Compound & Symmetry & Case & Theory & Remark & Result & measured \\
\hline
Re$_2$WMoO$_{12}$ & P4mm, tetragonal & - & GGA-PBEsol & - & calculated band gap 0.00 eV & - \\
LaAlO$_3$ (LAO) & I4/mcm, tetragonal & $\mathrm{Va_{La}}^{×}$, supercell size: 40 atoms & GGA-PBE & - & mean outward shift of the defect site's first shell of neighbours 0.091 Å; largest shift of a host atom 0.306 Å & - \\
ordered Cd$_{0.25}$Zn$_{0.75}$O & P-4m2, tetragonal & - & GGA-PBE & - & lattice constant a 3.347 Å; lattice constant c 9.593 Å & - \\
(0001) MnCu$_2$ surface & P-3m1, trigonal & 6.2 Å slab & r2SCAN meta-GGA & doubtful & density of states within about 0.2 eV of the Fermi level 1.389 states/eV per atom & - \\
NiGe (nickel germanide) & Pmmn, orthorhombic & (010) surface, 5.0 Å slab & GGA-PBE & - & mean distance to the nearest neighbour 2.377 Å; distance between the film's outermost nuclei 3.286 Å; shortest distance between two atoms 2.342 Å & - \\
Li$_9$P$_2$N & R-3m, rhombohedral & - & optB88-vdW & doubtful: it includes the strain energy of another functional's geometry & energy of mixing from Li3N and Li3P in the P6/mmm structure 38.00 meV/atom & - \\
(110) MnFe surface & P4/mmm, tetragonal & 10.3 Å slab & GGA-PBEsol & doubtful & surface energy 3.82 J/m2 & - \\
ScSb (scandium antimonide) & - & slab model of the (001) surface, thickness ≈ 12 Å, Y substituted for the outermost Sc & GGA-PBE & - & density of states within about 0.2 eV of the Fermi level 0.203 states/eV per atom & - \\
ordered Ta$_{0.5}$Nb$_{0.5}$C & P4/mmm, tetragonal & - & WC & - & density of states within about 0.4 eV of the Fermi level 0.346 states/eV per atom & - \\
KSbP$_2$S$_7$ & C2, monoclinic & $\mathrm{Va_{P}}^{×}$, supercell size: 33 atoms & r2SCAN+rVV10 & - & net spin moment of the cell 1 μB; largest spin moment on one atom 0.211 μB & - \\
Ta$_3$SbN$_4$O$_4$ & Cm, monoclinic & - & r2SCAN meta-GGA & - & density 7.998 g/cm³; mean distance to the nearest neighbour 1.946 Å; mean distance from Sb to its 6 nearest neighbours 2.033 Å & - \\
Be$_6$Te$_5$Se & Cm, monoclinic & - & GGA-PBEsol & doubtful: it includes the strain energy of another functional's geometry & energy of mixing from BeSe and BeTe in the F-43m structure 13.32 meV/atom & - \\
Sc6InAlC2 & P4/mmm & W substituting for Sc (site 3 of 3), 1 in 18 & GGA-PBEsol & - & lattice constant a 4.477 Å; lattice constant c 8.840 Å; mean distance from the doped site to its 2 nearest neighbours 2.110 Å; change in volume per atom -2.039 % & - \\
CaPb3I8 & P-3m1 & sheet, 1 layer & PBE+D3(BJ) & - & mean distance to the nearest neighbour 3.181 Å; height between the outermost atoms 3.827 Å; lattice constant a 9.073 Å & - \\
MgO & F-43m & - & r2SCAN meta-GGA & - & volume 11.9 Å³/atom & MgO (Fm-3m): volume 9.35 Å³/atom (300 K, diffraction) \\
(11-20) ordered Mg$_{0.5}$Cd$_{0.5}$S surface & R3m, rhombohedral & 4.1 Å slab & PET-OMat-S (machine-learned potential) & - & surface energy 0.38 J/m2 & - \\